Task: estimate the PBEsol result for Ba2Zn4Bi3P (space group C222) (+3% biaxial strain parallel to (001)) (remark: doubtful).
Answer: electronic density of states near the Fermi level (within about 0.2 eV) 0.247 states/eV per atom and strain energy per atom 12.68 meV/atom

Task: estimate the HSE06 result for TiGeO4 (space group I41/a).
Answer: calculated E_g 4.3 eV

Task: estimate the PBEsol result for Mo4Pt3Ir (space group Cmm2) (remark: without LO-TO splitting).
Answer: highest phonon wavenumber at q = 0 (without LO–TO splitting) 242 1/cm

Task: estimate the r²SCAN result for LaCuZnAl2 (space group I-4m2).
Answer: heat of formation -0.4 eV per atom

Q: What does HSE06 give for Ca4AsBiO (space group I4mm)?
A: The electron band mass is 0.26 m0.

Q: What does PBEsol give for Sc3CuGaAl2Ge2 (space group Amm2)?
A: The heat of formation is -0.7 eV per atom.

Task: estimate the HSE06+D3(BJ) result for PtTe2 (space group P-3m1).
Answer: volume per atom 23 A^3/atom
Experiment gives it a volume of 24.43 Å³/atom (diffraction).

Task: estimate the HSE06 result for Cs2AuBr (space group P4/mmm) (in the Cs2AuCl lattice) (remark: without LO-TO splitting).
Answer: highest phonon wavenumber at q = 0 (without LO–TO splitting) 79 1/cm

Q: What does LDA+SOC give for Hf4RhCu (space group P4/mmm)?
A: The electronic density of states near the Fermi level (within about 0.2 eV) is 0.594 states/eV per atom.

Task: estimate the PBEsol result for WCoCuAl (space group P4mm).
Answer: min. optical phonon freq. at Γ (imag. as negative) 149.8 1/cm, phonon-limited basal-plane resistivity at 300 K 18.48 uOhm cm, phonon-limited resistivity along the c axis at 300 K 14.54 uOhm cm, λ 0.257 and electronic MFP λ_e (T = 300 K) 8.265 nm

Q: What does r²SCAN give for Rb2CaZnF6 (space group Fm-3m)?
A: The min. optical phonon freq. at Γ (imag. as negative) is 73.67 1/cm, the ⟨ε_∞⟩ is 2.214, the polarization-averaged long-wavelength refractive index is 1.488 and the extraordinary minus ordinary refractive index is 0.000.

Task: estimate the HSE06 result for Cs2PuBrCl5 (space group Cm).
Answer: largest local magnetic moment (spin contribution) 4.262 μ_B

Task: estimate the r²SCAN result for CdPtSn2O6 (space group Cmmm).
Answer: volume per atom 13 A^3/atom

Task: estimate the r2SCAN+SOC result for CuHg2GaTeS3 (space group P1).
Answer: heat of formation -0.4 eV per atom

Q: What does LDA give for CaPbCdO2I2 (space group Cm) (remark: doubtful: it includes the strain energy of another functional's geometry)?
A: The heat of formation is -1.7 eV per atom.

Q: What does PET-OMAD-S (machine-learned potential) give for Nb3CN2 (space group I4/mmm)?
A: The heat of formation is -1.0 eV per atom.

Task: estimate the PET-MAD-S 1.6 (machine-learned potential) result for Zn4Si (space group Im-3m).
Answer: Voigt–Reuss–Hill shear modulus 15.43 GPa, polycrystalline Young's modulus (Hill) 43.19 GPa, elastic stiffness c11 76.76 GPa, elastic stiffness c12 68.71 GPa, elastic stiffness c44 34.49 GPa and Poisson's ratio (Voigt–Reuss–Hill average) 0.399

Task: estimate the PBEsol result for Al2Sn2Se3S (space group Fmm2).
Answer: heat of formation -0.6 eV per atom

Task: estimate the MACE-MPA-0 (machine-learned potential) result for MgSb2 (space group Pna21).
Answer: heat of formation -0.1 eV per atom

Q: What does HSE06 give for CsRbAuSb (space group P21/m) (in the CsRbAgSb lattice)?
A: The calculated minimum vertical band gap is 1.539 eV.

Task: estimate the PBEsol result for ordered Hf0.75Zr0.25Se2 (space group P2/m).
Answer: min. optical phonon freq. at Γ (imag. as negative) 46.69 1/cm

Task: estimate the r2SCAN+SOC result for Sc4IrPd3 (space group P4/mmm) (remark: doubtful).
Answer: electronic density of states near the Fermi level (within about 0.2 eV) 0.504 states/eV per atom

Task: estimate the PBEsol result for YInS2 (space group R-3m).
Answer: directionally averaged hole effective mass (harmonic mean) 0.271 m0, Voigt–Reuss–Hill shear modulus 27.47 GPa, polycrystalline Young's modulus (Hill) 69.22 GPa, elastic stiffness c11 85.76 GPa and elastic stiffness c12 23.03 GPa

Q: What does PBEsol give for LaPtIn3 (space group I4mm) (-2% biaxial strain parallel to (001))?
A: The electronic density of states near the Fermi level (within about 0.2 eV) is 0.450 states/eV per atom.

Q: What does LDA give for B2PSb (space group R3m)?
A: The volume per atom is 14 A^3/atom.

Q: What does r²SCAN give for LiMgBN2 (space group I-4m2)?
A: The volume per atom is 13 A^3/atom.

Task: estimate the r²SCAN result for LaCuGe2Si (space group I4mm).
Answer: phonon-limited basal-plane resistivity at 300 K 14.23 uOhm cm, phonon-limited resistivity along the c axis at 300 K 67.03 uOhm cm, λ 0.536 and electronic MFP λ_e (T = 300 K) 7.940 nm

Task: estimate the r²SCAN result for MnIr3Al2 (space group P-3m1).
Answer: volume per atom 14 A^3/atom

Q: What does LDA give for ordered Cd0.5Zn0.5Se0.5Te0.5 (space group P3m1) (under biaxial strain of -4.5% in the (0001) plane, other dimensions fixed)?
A: The strain energy per atom is 45.31 meV/atom and the mean in-plane stress σ_∥ (positive = tensile) is -6.387 GPa.

Task: estimate the PBEsol0 result for HfSnS4 (space group Cm).
Answer: calculated E_g 2.6 eV

Task: estimate the MVS result for hexagonal LiO (space group P63/mmc).
Answer: calculated E_g 2.8 eV
When it is measured, the optical gap is 3.0 eV (powder, 295 K, UV/Vis diffuse reflectance).

Task: estimate the HSE06 result for IrCoNi2Si2 (space group P4mm) (remark: without LO-TO splitting).
Answer: highest phonon wavenumber at q = 0 (without LO–TO splitting) 475 1/cm